Calculated properties

With r2SCAN, we obtain for monoclinic Cd2Zn4S2TeSe3 (Cm) (+2% [001] uniaxial strain) a volume of 24.7 Å³/atom.

With HSE06+D3(BJ), we obtain for monoclinic C4Cl6 (C2/m) a volume of 25.4 Å³/atom.

Calculations on B1 indium arsenide (under 4 GPa) with r2SCAN yield a volume of 21.9 Å³/atom. Measurements on InAs (F-43m) at ambient pressure find a volume of 27.79 Å³/atom (diffraction).

Calculations on orthorhombic NbPdSi (Pnma) (ε_biax = -1% in the (001) plane) with PET-OMAD-S (machine-learned potential) yield a volume of 14.6 Å³/atom.